Calculated properties

Crystal  Space group  System  Functional  Lattice constant a [Å]  Lattice constant c [Å]  Density [g/cm³]  Mean distance to the nearest neighbour [Å]  Shortest distance from O to its first shell of neighbours [Å]  Longest distance from O to its first shell of neighbours [Å]  measured
K2TeO3  P-3  -1.5% biaxial strain in the (0001) plane  GGA-PBEsol  6.189  7.033  3.612  2.152  1.875  1.875  unstrained K2TeO3 (P-3): a = 6.279, c = 7.069 Å (diffraction)